Computed values

Q: What does HSE06+D3(BJ) give for a two-dimensional (2D) nanosheet of LaAuSTe in R-3m (1-layer slab)?
A: The ionization energy is 5.28 eV.

Q: What does AM05 give for intermetallic TaV₂Pt in Ama2 (remark: doubtful: it includes the strain energy of another functional's geometry)?
A: The mixing enthalpy with respect to Pm-3n V₃Pt and Pm-3n Ta₃Pt is 26.76 meV/atom.

Task: estimate the DFT-PBEsol result for intermetallic Sc₃Au₂Al₄ in C2/m.
Answer: heat of formation -0.67 eV atom⁻¹

Task: estimate the vdW-DF2 result for intermetallic YSc₂Zn in P4mm.
Answer: density of states within about 0.4 eV of the Fermi energy 1.429 states/eV per atom

Task: estimate the Stillinger-Weber (force field) result for the (010) surface of CdZn2Se3 in Cc (12.3 Å film).
Answer: surface formation energy 0.87 J/m2

Task: estimate the DFT-r2SCAN result for Na substituting for Mg in chalcopyrite MgSiP2 in I-42d (1 in 16) (remark: doubtful: the moment doesn't fit the electron count, so bands are partly filled on this k-mesh).
Answer: total spin moment per cell 0.756 Bohr magnetons and max. atomic spin moment m_s 0.073 Bohr magnetons

Task: estimate the r2SCAN+SOC result for intermetallic NbW₂ in P-3m1.
Answer: volume 16.5 Å³ per atom

Q: What does OFR2 give for the Pt_Co defect (site 5 of 8) in intermetallic Co₈NiAg in P3m1 (Pt doping level: 12.5%)?
A: The density of states within about 0.4 eV of the Fermi energy is 0.882 states/eV per atom, the spin polarisation in the vicinity of the Fermi level is -64.27 %, the total spin moment per cell is 13.26 Bohr magnetons and the max. atomic spin moment m_s is 1.889 Bohr magnetons.

Q: What does PET-MAD-S 1.6 (machine-learned potential) give for BiF₃ (bismuth fluoride) in Cmcm?
A: The volume is 13.5 Å³ per atom.
Measurements on BiF3 (Fm-3m) find a volume of 12.10 Å³/atom (295 K, diffraction).

Task: estimate the PET-MAD-S 1.6 (machine-learned potential) result for a neutral Te vacancy (next to 2 Cd, 2 Pb and 2 Sn) in Pb3CdSn2Te6 in Pm (24-atom cell, from the pure elements).
Answer: formation energy 2.09 eV

Q: What does PBEsol+DMFT give for intermetallic IrNi₃ in P4/mmm?
A: The largest local d moment surviving at long times in the paramagnet is 0.349 Bohr magnetons and the largest instantaneous d-shell moment m_inst is 1.056 Bohr magnetons.

Task: estimate the DFT-PBEsol result for the (11-20) surface of RbCrVCl6 in P312 (9.3 Å film).
Answer: surface formation energy 0.30 J/m2

Q: What does DFT-r2SCAN give for the (110) surface of intermetallic Ta₂WMn in Fm-3m (thickness t = 4.4 Å)?
A: The WF is 4.53 eV.

Q: What does BEEF-vdW give for the neutral V_S defect (site 2 of 3) in Ti₂Pt₂S₃Se₅ in Pm (24-atom simulation cell, with respect to the elemental phases) (remark: doubtful: it includes the strain energy of another functional's geometry)?
A: The formation energy is 1.42 eV.

Task: estimate the vdW-DF2 result for the (100) surface of VAlO3 in P21/m (9.8 Å film) (remark: not the ground state).
Answer: max. atomic spin moment m_s 1.885 Bohr magnetons

Task: estimate the DFT-PBEsol result for the Pb_Y defect in ordered YAs₀.₅Sb₀.₅ in R-3m (1/14 substitution).
Answer: density of states within about 0.4 eV of the Fermi energy 0.247 states/eV per atom

Q: What does AM05 give for hexagonal yttrium disilicide?
A: The density of states within about 0.4 eV of the Fermi energy is 0.521 states/eV per atom.

Q: What does DFT-HSE06 give for the calcium silver tin sulfide CaAg₂SnS₄ in I-42m?
A: The volume is 26.0 Å³ per atom.

Q: What does DFT-HSE06 give for the (11-20) surface of YZnAsO in R-3m (thickness t = 7.8 Å)?
A: The computed band gap is 1.87 eV.
Experimentally, bulk YZnAsO (P4/nmm) has a band gap of 1.9 eV (optical).

Q: What does DFT-r2SCAN give for intermetallic Ti₈Mn₂Co₃Rh₃ in I4/mmm?
A: The density of states within about 0.4 eV of the Fermi energy is 0.573 states/eV per atom, the spin polarisation in the vicinity of the Fermi level is 37.04 % and the max. atomic spin moment m_s is 1.471 Bohr magnetons.

Task: estimate the r2SCAN+D3(BJ)-ATM result for a neutral H interstitial in In5As2Sb3 in Cm (30-atom cell).
Answer: computed HOMO-LUMO gap 0.000 eV

Q: What does DFT-r2SCAN give for the (110) surface of intermetallic Rh₄Co in I4/m (thickness t = 12.5 Å)?
A: The surface formation energy is 2.65 J/m2.

Task: estimate the HISS result for a neutral Mn-on-Bi antisite (site 2 of 2) in MnBi2GeS6 in R3 (30-atom cell) (remark: not the ground state; doubtful: the cells may differ in a second way, such as a distortion that only some of them made, so their differences needn't come from the stated change).
Answer: computed largest energy gap near the Fermi level 0.704 eV, computed HOMO-LUMO gap 0.212 eV, total spin moment per cell 19 Bohr magnetons and max. atomic spin moment m_s 4.575 Bohr magnetons

Task: estimate the HISS result for a neutral Pt vacancy (next to 5 Al, 3 Cu and 3 Pt) in Pt4Cu3Al3 in P3m1 (30-atom cell).
Answer: density of states within about 0.4 eV of the Fermi energy 0.271 states/eV per atom

Task: estimate the optPBE-vdW result for MnGe₄Se₅ in I4.
Answer: computed band gap 0.27 eV

Q: What does BEEF-vdW give for intermetallic HfV₆Ga₆ in Immm?
A: The density of states within about 0.4 eV of the Fermi energy is 0.870 states/eV per atom.

Q: What does DFT-PBEsol give for the (100) surface of intermetallic BaSrMg₂Bi₄ in I4mm (thickness t = 9.3 Å)?
A: The surface formation energy is 0.61 J/m2.

Q: What does DFT-HSE06 give for the neutral V_S defect (next to 1 Au and 2 Sc) in barium scandium gold sulfide BaScAuS₃ in P2₁/m (48-atom simulation cell, with respect to the elemental phases) (remark: doubtful: it includes the strain energy of another functional's geometry)?
A: The formation energy is 1.67 eV.

Q: What does DFT-HSE06 give for the neutral In_Mg defect (9-fold site) in intermetallic SrMg₅In₂ in Immm (24 atoms per supercell)?
A: The density of states within about 0.4 eV of the Fermi energy is 0.314 states/eV per atom.

Task: estimate the HISS result for the (010) surface of Ga2Al3As4Sb in Imm2 (4.1 Å film).
Answer: ionization energy 5.63 eV

Task: estimate the DFT-HSE06 result for the potassium sodium phosphide KNa₂P in Fm-3m.
Answer: volume 23.2 Å³ per atom

Q: What does vdW-DF-C09 give for the (110) surface of intermetallic Ir₂ZnGa in P4/mmm (thickness t = 6.4 Å)?
A: The WF is 5.00 eV.